Pb2BiNbO6 (P4/mmm) | HSE06 | V/N 15 Å^3/atom
Sc2HfN2 (R-3m) | r2SCAN+rVV10+SOC | formation energy from the elements -1.7 eV atom⁻¹
Ta2Nb3C2N3 (P-6m2) | r2SCAN | V/N 11 Å^3/atom
SrBe2P2 (P-3m1) | PBEsol on HSE06 bands+SOC | μn (directional avg., T = 300 K) 68.38 cm²/(V s) | mobility of electrons within the basal plane at T = 300 K 98.86 cm²/(V s) | electron mobility along the c axis at 300 K 7.421 cm²/(V s) | μh (300 K, directional average) 170.3 cm²/(V s) | basal-plane hole mobility at 300 K 201.4 cm²/(V s) | mobility of holes in the c direction at 300 K 108.1 cm²/(V s)
NiAgTe (P4/nmm), on the lattice of NiCuTe | r2SCAN+rVV10 | calculated band-gap energy 0.0 eV
Ru3Co2Al5 (P2/m) | MACE-MPA-0 (machine-learned potential) (remark: without LO-TO splitting) | highest-frequency Γ mode without LO–TO splitting 370 1/cm
InGaS3 (Cmc21), +0.75% biaxial strain in the (010) plane | r2SCAN+rVV10 | calculated direct band gap 2.260 eV [measured: unstrained InGaS3 (P61): band gap = 2.73 eV (imaging spectroscopic ellipsometry)]
Zr2SnSe3Te3 (P3m1), on the lattice of Zr2TiSe3Te3 | rVV10 | average nearest-neighbor distance 2.817 Å | mean distance d_avg of the 6 nearest atoms from the Sn site 2.948 Å
NaAg3ZrS4 (P-43m) | HSE06 | calculated direct band gap 2.980 eV
Mg2PtCu (Cmmm), on the lattice of Mg2PtPd | TM (remark: doubtful) | ⟨vF⟩ 8.244 10⁵ m/s
B2 NiAl (Pm-3m) | EAM (force field) (remark: without LO-TO splitting) | highest-frequency Γ mode without LO–TO splitting 323 1/cm
Ag2CdGeSe3Te (Cm), +1.6% biaxial strain in the (010) plane | mBJ | calculated direct band gap 0.632 eV
Cs2SeI4 (I4/mmm), +2.4% biaxial strain in the (001) plane | CHGNet 0.3.0+D3(BJ) (machine-learned potential) | strain-induced change in total energy 1.517 meV atom⁻¹ | mean in-plane stress σ∥ (positive = tensile) 0.210 GPa
YScAs2O8 (I-4m2) | HSE06+BSE | binding energy Eb of the lowest-energy direct exciton 0.952 eV | refractive index at 589 nm including excitonic effects 1.930
Ni6HfAl (P-6m2) | HSE06 | bulk modulus K 191 GPa
MgCdHg2Te4 (I-42m) | HSE06 | calculated direct band gap 1.051 eV
K2LiScI2Br4 (I4/m), -1.5% biaxial strain in the (110) plane | PBEsol | εs 12
CaYCu2Ga4 (Amm2) | PBEsol | bulk modulus K 83 GPa
Al4CO4 (Cmc21), +1% biaxial strain in the (001) plane | HISS | calculated direct band gap 5.918 eV
Cu6Si2N (Fm-3m) | PBEsol | bulk modulus K 156 GPa
SrSO4 (I41/amd) | PBEsol | elastic stiffness c33 198.5 GPa | elastic stiffness c44 30.55 GPa | Poisson's ratio (Voigt–Reuss–Hill average) 0.365 | vL (polycrystal) 5.117 km/s | speed of sound (shear waves, polycrystal) 2.359 km/s | Debye temperature ΘD from the average sound velocity 328.9 K [measured: SrSO4 (celestite, Pnma): Poisson's ratio = 0.38, longitudinal speed of sound = 5.28 km/s (isotropic polycrystalline average), transverse speed of sound = 2.33 km/s (isotropic polycrystalline average)]
Pd2NiRu5 (I4/mmm) | r2SCAN | formation energy from the elements 0.2 eV atom⁻¹
Mn3FeNi2 (P4/mmm) | vdW-DF-cx (remark: doubtful: the cells may be in different spin or electronic states, so their differences needn't come from the stated change) | net spin moment 2.4 μ_B/atom
double perovskite Sr2AlNbO6, +3% uniaxial strain along [111] | HSE06 | calculated band-gap energy 4.4 eV